DFT results

compound & symmetry & case & theory & remark & result & measured \\
\hline
LaAu2Ge2 & P4/nmm & neutral Au vacancy (4-fold site), 30-atom cell, from the pure elements & GGA-PBEsol & - & defect formation enthalpy ΔH$_{f}$ 1.19 eV & - \\
tetragonal Ba1 Ca1 Sr3 Zn1 & I4/mmm & - & MS-B86bl & - & density of states N(E) averaged over approximately E$_{F}$ ± 0.4 eV 1.069 states/eV per atom & - \\
In2Ga4P5As & R3 & Ge substituting for P (next to 4 Ga), 1 in 10 & MACE-MPA-0 (machine-learned potential) & - & energy of substitution 0.72 eV & - \\
monoclinic Hf2 S10 Sn1 Ti2 & C2/m & - & rVV10 & - & hole effective mass (harmonic mean over directions) 0.693 mₑ & - \\
Al1 Se2 Y3 & - & (001) thin film, approximately 13 Å thick, indexed in the ordered unit cell, with Lu on the outermost Y sites & HSE12s & - & density of states N(E) averaged over approximately E$_{F}$ ± 0.2 eV 0.157 states/eV per atom & - \\
monoclinic Cu1 S2 Se3 Y6(010) surface & C2/m & 5.9 Å thick film & HSE & doubtful: it includes the strain energy of another functional's geometry & specific surface energy 1.01 J/m2 & - \\
tetragonal Ag1 As3 Ca2 Cu4 & P$\bar{4}$m2 & - & MS-PBEl & - & calculated band gap 0.00 eV & - \\
tetragonal Ge1 In2 S1(110) surface & I$\bar{4}$2d & 4.2 Å thick film & HSE & - & calculated smallest direct gap 2.179 eV & - \\
monoclinic Al1 As5 Ga5 Sb1 & Cm & P at the Sb position, 1 out of 4 & evGW@r2SCAN & - & calculated largest gap near E$_{F}$ 1.613 eV; calculated occupied-unoccupied gap 1.613 eV & - \\
tetragonal C1 Ge1 Si1(100) surface & I$\bar{4}$m2 & 6.6 Å thick film & r²SCAN & doubtful & E$_{vac}$ − E$_{F}$ 4.54 eV & - \\
trigonal As1 Fe1 Ni1 & P31m & neutral H in an interstitial position, 27-atom supercell & r²SCAN & not the ground state & maximum displacement of a host atom from its unrelaxed position 0.441 angstrom & - \\
cubic Ac1 O6 Os1 Rb2 & Fm$\bar{3}$m & Ba at the Rb position, 1 out of 8 & HSE & - & density of states N(E) averaged over approximately E$_{F}$ ± 0.4 eV 0.488 states/eV per atom & - \\
TaPt & Cmcm & (110) surface, 10.8 Å film & N12 & doubtful: it includes the strain energy of another functional's geometry & specific surface energy 2.45 J/m2 & - \\
tetragonal O4 Sr1 Y2 & I4$_{1}$/amd & K at the Sr position, 1 out of 4 & SCAN & - & calculated largest gap near E$_{F}$ 4.094 eV; calculated occupied-unoccupied gap 0.000 eV & undoped O4 Sr1 Y2 (Pnma): band gap 6.1 eV (vacuum-ultraviolet reflectance) \\
BaSb2Al2O7 & R32 & - & GGA-PBEsol & - & formation energy -2.41 eV per atom & - \\
rhombohedral Ga4 Mn3 & R$\bar{3}$m & - & GGA-PBEsol & - & formation energy -0.08 eV per atom & - \\